Computed values

1. Al2GaFe3 (P4/mmm, No. 123): HSE06 magnetization M 0.87 μB per atom
2. In2Sc2YN5 (R3m, No. 160): r2SCAN unit-cell parameter a 3.310 Å, lattice parameter c 39.74 Å
3. Bi2Sn3PdSr3, (10-10)-oriented film, ≈14-Å-thick layer with the outermost Sr substituted by Eu, indices in the ordered crystal's lattice basis: HSE06 computed band gap Eg 0.00 eV
4. Ca3NiAl3Si2 (P-62m): r2SCAN (remark: doubtful) DOS near EF (about ±0.2 eV) 0.432 states/eV per atom
5. Ga4CaO7 (C2/c, No. 15), gallium-site boron (B_Ga) (site 2 of 2), site fraction 1/16: BEEF-vdW (remark: doubtful: it includes the strain energy of another functional's geometry) substitutional energy -0.40 eV
6. Al3Cu (R-3m, No. 166), aluminum-site tin (Sn_Al) (site 1 of 4), site fraction 1/24: r2SCAN+SOC (remark: doubtful: it includes the strain energy of another functional's geometry) substitutional energy 1.23 eV
7. InGa4N5 (Cm), neutral Ga vacancy (site 3 of 4), 30-atom cell: HSE06 (remark: doubtful) computed widest DOS gap near the Fermi level EF 0.543 eV [measured: InGa4N5 (alloy, P63mc): band gap 2.66 eV (film, 45 nm, band-edge photoluminescence peak)]
8. In7AgBa2 (C222, No. 21), indium-site magnesium (Mg_In) (site 1 of 5), site fraction 1/21: r2SCAN substitutional energy 0.23 eV
9. ordered ZnSe0.5Te0.5 (I-42d, No. 122), tellurium-site bismuth (Bi_Te), site fraction 1/8: HSE06 computed widest DOS gap near the Fermi level EF 1.544 eV, computed ε(lowest unoccupied) − ε(highest occupied) 0.000 eV [measured: undoped ZnSe0.5Te0.5 (alloy, F-43m): band gap 2.3 eV]
10. (110)-oriented AlOsMoLi surface (F-43m, No. 216), d_slab = 8.5 Å: HSE06 (remark: doubtful: it includes the strain energy of another functional's geometry) surface energy γ 2.59 J m⁻²
11. (11-20)-oriented PtCsF6 surface (R-3m, No. 166), d_slab = 8.0 Å: HSE06 computed band gap Eg 0.00 eV
12. (001)-oriented ordered CaSe0.8Te0.2 surface (I4/m, No. 87), d_slab = 9.0 Å: r2SCAN ionization potential 4.93 eV
13. magnesium manganite (MgMn2O4) (Fddd, No. 70), manganese-site platinum (Pt_Mn), site fraction 1/8: MS-PBEl cell spin magnetic moment 3 Bohr magnetons, highest spin magnetic moment among all atomic sites 3.642 Bohr magnetons
14. RhZnLaGe2 (I-4m2, No. 119): PET-OMat-S (machine-learned potential) compression modulus 96 GPa
15. ZrAuGe2 (C2/m): r2SCAN unit-cell parameter a 5.533 Å, b-axis lattice constant 5.533 Å, lattice parameter c 9.866 Å
16. WNb3HfC5 (R3m, No. 160), hafnium-site vanadium, site fraction 1/4: PET-MAD-S 1.6 (machine-learned potential) (remark: doubtful: the cells may differ in a second way, such as a distortion that only some of them made, so their differences needn't come from the stated change) substitutional energy 1.56 eV